hybrid DFT (HSE06) gives monoclinic TlBiP2Se6 [No. 14] a computed band gap of 1.8 eV. In the lab, TlBiP2Se6 (P21/c) shows a band gap of 1.27 eV (powder, 295 K, diffuse reflectance). DFT (r2SCAN) predicts that alpha-MnAs [P63/mmc] has an energy of formation of -0.5 eV/atom. When it is measured, the formation enthalpy is -57.7 kJ/mol (NiAs type, 298 K). a fit to the RPA's screening (on r²SCAN's bands) predicts that In3AlO6 [R-3] has an inverse range of the screening of 1.42 Å⁻¹. strained cells' levels (r²SCAN, without spin-orbit coupling) gives orthorhombic barium strontium magnesium phosphide BaSrMgP2 [No. 36] an electrons' deformation potential of 3.4 eV.